DFT results

Th5Gd [Cmmm]
functional: r²SCAN
mass density: 11.34 g/cm^3
energy above the lowest-energy combination of other phases: 43 meV atom⁻¹
cohesive energy of the solid: 5.58 eV atom⁻¹
electronic density of states at the Fermi level N(E_F): 1.28 per eV per atom

Zr4AlSnC2 [P-6m2]
functional: r²SCAN
magnetization M: 0.00 μB per atom

WSi15C16 [Cm], (010) face
functional: r²SCAN
surface energy γ: 2.53 J/m^2

Sr4IrO6 [R-3c], (11-20) surface
functional: r²SCAN
E_ads(H) from r2SCAN: -0.82 eV
ΔE_CH3* (r2SCAN): 0.49 eV
r2SCAN adsorption energy of H relative to that of CH3: -1.32 eV

CeZnPO [R-3m]
functional: r²SCAN
magnetization M: 0.00 μB per atom

zinc monoxide (ZnO) [F-43m], temperature: 300
functional: self-consistent phonons (a learned potential corrected by r2SCAN, on DFT's structure as the potential relaxed it when warm)
lowest static phonon frequency in the supercell at 300 K (SCPH, r2SCAN-corrected potential): 47 1/cm
static frequency of the softest cell-doubling mode at 300 K (SCPH, r2SCAN-corrected potential): 81 1/cm
lowest static optical phonon frequency at Γ (SCPH, r²SCAN-corrected potential, 300 K): 373 1/cm
lowest optical ω_static(Γ), if polar (SCPH, 300 K, r2SCAN-corrected MLP): 373 1/cm
σ^A (300 K, SCPH, r²SCAN-corrected MLIP, incl. zero-point motion): 0.25
mean atomic volume at 300 K by SCPH with an r²SCAN-corrected machine-learned force field: 11.89 Å³/atom
measured: ZnO (P63mc): volume 11.80 Å³/atom (diffraction)

RhNi3Si4 [P2_1/m], (012) face
functional: RPBE
E_ads(H) from RPBE: -0.51 eV

W2CuYBa4O12 [R-3m]
functional: r²SCAN
shear elastic modulus: 28 GPa
tensile modulus: 79 GPa